{"formula": "MgTiPtPd", "sg": "F-43m, No. 216", "xc": "HSE06", "remark": "without LO-TO splitting", "highest zone-center phonon frequency [cm-1]": 302}
{"formula": "Ga2PSb", "sg": "C2/m, No. 12", "xc": "r2SCAN", "remark": "without LO-TO splitting", "highest zone-center phonon frequency [cm-1]": 180}
{"formula": "YCu4Ag", "sg": "F-43m, No. 216", "case": "on the lattice of YPd4Ag", "xc": "HSE06", "remark": "without LO-TO splitting", "highest zone-center phonon frequency [cm-1]": 183}
{"formula": "SrAlO3", "sg": "Pm-3m, No. 221", "xc": "CHGNet 0.3.0 (machine-learned potential)", "remark": "without LO-TO splitting", "highest zone-center phonon frequency [cm-1]": 576}
{"formula": "CdRhNiSn", "sg": "F-43m, No. 216", "xc": "HISS", "remark": "without LO-TO splitting", "highest zone-center phonon frequency [cm-1]": 186}
{"formula": "Mg2Hg3S4Te", "sg": "R3m, No. 160", "xc": "PBEsol", "remark": "without LO-TO splitting", "highest zone-center phonon frequency [cm-1]": 360}
{"formula": "RbBrF2", "sg": "P63/mmc", "xc": "PBEsol", "remark": "without LO-TO splitting", "highest zone-center phonon frequency [cm-1]": 507}
{"formula": "AgInC4N4", "sg": "P-43m", "xc": "LDA", "remark": "without LO-TO splitting", "highest zone-center phonon frequency [cm-1]": 2258}
{"formula": "NbMoIr2Al4", "sg": "P-4m2, No. 115", "xc": "PBEsol", "remark": "without LO-TO splitting", "highest zone-center phonon frequency [cm-1]": 397}
{"formula": "CaAgTeI", "sg": "R-3m", "xc": "rVV10", "remark": "without LO-TO splitting", "highest zone-center phonon frequency [cm-1]": 205}
{"formula": "Al4N3P", "sg": "P-43m, No. 215", "case": "at 16 GPa", "xc": "PBEsol", "remark": "without LO-TO splitting", "highest zone-center phonon frequency [cm-1]": 652}
{"formula": "NbRh2Zn", "sg": "I4/mmm, No. 139", "xc": "PET-OMat-S (machine-learned potential)", "remark": "without LO-TO splitting", "highest zone-center phonon frequency [cm-1]": 208}
{"formula": "Mg2GeSe4", "sg": "Fd-3m, No. 227", "case": "at 1.5 GPa", "xc": "PBEsol", "remark": "without LO-TO splitting", "highest zone-center phonon frequency [cm-1]": 319}
{"formula": "La2Pd2PBiO2", "sg": "P4mm, No. 99", "case": "at 2.5 GPa", "xc": "PBEsol", "remark": "without LO-TO splitting", "highest zone-center phonon frequency [cm-1]": 387}
{"formula": "MgAl2Se4", "sg": "I-42m, No. 121", "xc": "GAM", "remark": "without LO-TO splitting", "highest zone-center phonon frequency [cm-1]": 391}
{"formula": "Sc2GeO5", "sg": "Cmc21", "xc": "HSE06", "remark": "without LO-TO splitting", "highest zone-center phonon frequency [cm-1]": 926}
{"formula": "ZrSnPtS6", "sg": "P3m1", "case": "+1.5% shear strain between [1-100] and [0001]", "xc": "r2SCAN+D3(BJ)", "remark": "without LO-TO splitting", "highest zone-center phonon frequency [cm-1]": 368}
{"formula": "Nb2VRh", "sg": "P4/mmm, No. 123", "xc": "SG4", "remark": "without LO-TO splitting", "highest zone-center phonon frequency [cm-1]": 275}
{"formula": "chalcopyrite AGS", "sg": "I-42d, No. 122", "case": "+3% biaxial strain in the (110) plane, other dimensions held", "xc": "PBEsol", "remark": "without LO-TO splitting", "highest zone-center phonon frequency [cm-1]": 321, "experiment": "unstrained AgGaS2 (I-42d): highest zone-centre phonon = 368.3 cm⁻¹ (E(TO) mode)"}
{"formula": "Ti3MoAl2", "sg": "P-3m1, No. 164", "xc": "PBEsol", "remark": "without LO-TO splitting", "highest zone-center phonon frequency [cm-1]": 375}
{"formula": "Y4AsTe3", "sg": "Cmmm, No. 65", "xc": "PBEsol", "remark": "without LO-TO splitting", "highest zone-center phonon frequency [cm-1]": 214}
{"formula": "AlB2-type chromium diboride", "sg": "P6/mmm, No. 191", "case": "+1.5% biaxial strain in the (11-20) plane", "xc": "PBEsol", "remark": "without LO-TO splitting", "highest zone-center phonon frequency [cm-1]": 945}
{"formula": "Ta2WSnTe8", "sg": "P3m1, No. 156", "xc": "rVV10", "remark": "without LO-TO splitting", "highest zone-center phonon frequency [cm-1]": 217}
{"formula": "Ca2Ir", "sg": "Fm-3m, No. 225", "xc": "r2SCAN", "remark": "without LO-TO splitting", "highest zone-center phonon frequency [cm-1]": 211}